Simulation summary

Within DFT (LDA), Ti4S2Se5Te (P3m1) is found to have a computed band gap of 0.00 eV. Within hybrid DFT (HSE06), CaSn2 (P-3m1) is found to have an energy of formation of -0.43 eV per atom. PdAgO2 (Pmmm) (+2% biaxial strain in the (001) plane) was studied in hybrid DFT (HSE06) (remark: without LO-TO splitting), where its top optical phonon equals 561 cm⁻¹. Within DFT (PBEsol), Be2Zn3CdTe6 (P1) is found to have a hole mass (harmonic mean over directions) of 0.240 m_e, a shear modulus (Hill average) of 26.00 GPa, a Young's modulus (Hill average) of 66.74 GPa, a highest zone-centre vibration of the computed cell of 454.0 cm⁻¹, an energy of mixing from BeCd2Te3 and BeZn2Te3 in the Cc structure of 4.860 meV/atom and a Poisson's ratio (Hill average) of 0.284. BaCa2MgO (P4/mmm) was studied in hybrid DFT (HSE06), where its computed band gap equals 0.00 eV. Within DFT (PBEsol), Lu2AsBi (R-3m) (+1.2% biaxial strain parallel to (0001)) (remark: without LO-TO splitting) is found to have a top optical phonon of 165 cm⁻¹. Within DFT (PBEsol), TiIr7 (Fm-3m) (+2% biaxial strain in (001), no Poisson relaxation) is found to have a lowest optical phonon at the zone centre (negative if imaginary) of 94.66 cm⁻¹. ScGa3O6 (P-6m2) was studied in SCAN+rVV10, where its energy of formation equals -2.39 eV per atom. Within hybrid DFT (HSE06), CuAu2Zn (P4/mmm) is found to have a computed band gap of 0.00 eV. VGa (Cmcm) (-0.75% biaxial strain in the (001) plane) was studied in hybrid DFT (HSE06), where its volume equals 13.8 Å³ per atom. Within SCAN+rVV10, Hf3N2 (C2/m) is found to have a density of states within about 0.4 eV of the Fermi level of 0.309 states/eV per atom. Al5P4Sb (I-4) was studied in GFN1-xTB (tight binding), where its volume equals 21.8 Å³ per atom. Within vdW-DF-cx, Y2TeH4 (R-3m) is found to have a hole mass (harmonic mean over directions) of 0.126 m_e, a shear modulus (Hill average) of 58.50 GPa, a Young's modulus (Hill average) of 141.0 GPa, an elastic constant C11 of 172.8 GPa and an elastic constant C12 of 39.95 GPa. Within optB88-vdW, AlHfPtPd (F-43m) is found to have a density of states within about 0.2 eV of the Fermi level of 0.547 states/eV per atom and a mean Fermi velocity of 5.013 10⁵ m/s. Within DFT (r2SCAN), MgSeO4 (I-4) (+1.5% biaxial strain parallel to (001)) is found to have a lattice constant a of 5.448 Å, a lattice constant c of 7.574 Å, a density of 2.471 g/cm³, a mean distance to the nearest neighbour of 1.688 Å, a shortest distance from O to its first shell of neighbours of 1.637 Å and a longest distance from O to its first shell of neighbours of 1.637 Å. Within SCAN+rVV10, skippenite (Bi2Se2Te) (+1.5% biaxial strain parallel to (0001)) is found to have a volume of 30.9 Å³ per atom. In experiments on unstrained Bi2Se2Te (R-3m), the volume is 29.43 Å³/atom (diffraction). Within DFT (PBEsol), MgSnTe2 (R-3m) (under 2 GPa pressure) (remark: without LO-TO splitting) is found to have a top optical phonon of 256 cm⁻¹. Sr3Mg2Cu2As4 (P-3m1) was studied in HISS, where its volume equals 23.5 Å³ per atom. KNbO3 (Amm2) was studied in r2SCAN+D3(BJ)-ATM, where its lowest optical phonon at the zone centre (negative if imaginary) equals -48.79 cm⁻¹, its mean electronic relative permittivity equals 4.956 and its long-wavelength refractive index (mean over directions) equals 2.226. When it is measured, the electronic permittivity is 4.69 and the refractive index is 2.21 (single crystal). Within MACE-MPA-0 (machine-learned potential), WMoCo2 (Cmmm) (remark: without LO-TO splitting) is found to have a top optical phonon of 229 cm⁻¹. Within DFT (r2SCAN), Cs2Na2CdP2 (R-3m) is found to have an energy of formation of -0.40 eV per atom. NaSrCaInBr6 (R3) was studied in DFT (LDA) (remark: doubtful: it relaxed to a cell whose proportions differ from the given one's by over 8%), where its mean electron mass equals 0.91 electron masses. Within DFT (PBEsol), CaSr3S4 (P4/mmm) (+3% biaxial strain parallel to (100)) is found to have a lowest optical phonon at the zone centre (negative if imaginary) of 60.39 cm⁻¹, a mean electronic relative permittivity of 4.852 and a long-wavelength refractive index (mean over directions) of 2.203. LaCN2F (Cmcm) was studied in DFT (LDA) (remark: doubtful: it includes the strain energy of another functional's geometry), where its energy of formation equals -1.91 eV per atom. Na3ScP2O8 (C2/m) was studied in HSE06+BSE, where its binding energy of the lowest direct exciton equals 1.296 eV, its energy of the lowest bright exciton equals 5.349 eV and its refractive index at 589 nm with excitons equals 1.712. Within DFT (PBEsol), YCuSnSe2S (Cc) (+2.4% biaxial strain in the (100) plane, other dimensions held) (remark: doubtful) is found to have a mean electronic relative permittivity of 10.88 and a long-wavelength refractive index (mean over directions) of 3.298. BaCO3 (R3m) (+1% biaxial strain parallel to (0001)) was studied in DFT (r2SCAN), where its computed band gap equals 5.27 eV. Sn4PbSe5 (I4/m) was studied in DFT (PBEsol) (remark: without LO-TO splitting), where its top optical phonon equals 130 cm⁻¹. Ba2MgF6 (I4/mmm) was studied in HLE17 (remark: doubtful), where its hole mass (harmonic mean over directions) equals 4.609 m_e. Heusler VRu2Si (under 10 GPa pressure) was studied in vdW-DF-cx (remark: not the ground state), where its net moment equals 0.18 μB per atom. Within DFT (PBEsol), TaRhNiAu (I-4m2) is found to have a lowest optical phonon at the zone centre (negative if imaginary) of 99.03 cm⁻¹. Within r2SCAN0, BeMgSn2As4 (I-42m) is found to have a volume of 24.3 Å³ per atom.